Computed values

Calculations on Bi2Se2Te(100) (Immm) (6.4 Å thick layer) with HSE12s yield a calculated E_g of 0.00 eV. In the lab, bulk Bi2Se2Te (alloy, R-3m) shows a band gap of 0.25 eV (ARPES at 10-80 K).

Calculations on ScZr2In3(100) (Cmmm) (6.6 Å thick layer) with DFT (r2SCAN) yield a work function Φ of 3.85 eV.

Calculations on BaMnZnF6 (P312) with hybrid DFT (HSE06) yield a calculated maximum bandgap in the neighbourhood of the Fermi energy of 4.717 eV, a calculated energy of the lowest unoccupied state relative to the highest occupied state of 4.717 eV and a maximum local spin moment of 4.642 μ_B.

With DFT (PBEsol), we obtain for a neutral Sr vacancy (8-fold site) in Sr3Fe2O4Cl2 (I4/mmm) (33-atom cell) a density of states within about 0.4 eV of the Fermi energy of 0.354 states/eV per atom, a spin polarization near the Fermi level of -63.10 %, a cell spin magnetic moment of 20.62 μ_B and a maximum local spin moment of 2.978 μ_B.